First-principles data

Ge3 Ni2 Pt2 Si1 (space group Pm, no. 6) by DFT-LDA → D(E) averaged from about 0.2 eV below to about 0.2 eV above EF 0.291 states/eV per atom
Lu2 O9 Sc3 Y1 (space group P3m1, no. 156), (0001) plane strained biaxially by +3%, remaining dimensions unchanged by r²SCAN → mean NN distance 2.216 Å, distance from yttrium to the closest atom in its first coordination shell 2.201 Å, maximum distance from Y to its first-shell neighbors 2.201 Å
Al2 In3 N7 Sc2 (space group R3m, no. 160), under uniaxial strain of +1.5% in the [0001] direction, other dimensions fixed by GGA-PBEsol → calculated minimum direct band gap 1.809 eV
Hg3PO4Br (space group P213) by SevenNet-0+D3(BJ) (machine-learned potential) (remark: without LO-TO splitting) → highest Γ-point phonon frequency 919 1/cm
Ge1 N4 Si2 (space group Pm, no. 6), +3% (001) biaxial strain by GGA-PBE → cell volume per atom 11.7 Å³/atom
PdGe (space group P213) by GGA-PBE → cell volume per atom 16.2 Å³/atom [experiment: PdGe (Pnma): volume 15.75 Å³/atom (diffraction)]
Al2 O6 Ti1 Y1 (space group P4/mmm, no. 123), lattice parameters set to LuYAl2O6 values by revPBE → D(E) averaged from about 0.2 eV below to about 0.2 eV above EF 0.272 states/eV per atom, spin polarization around the Fermi energy 100 %, highest spin moment of any atom 0.908 μ_B
TaRhS4, sheet by GGA-PBEsol → mean NN distance 2.369 Å, vertical distance between the top and bottom atoms 3.247 Å, lattice parameter a 3.424 Å, unit cell dimension b 11.25 Å, avg. NN distance at the S site (3 neighbors) 2.413 Å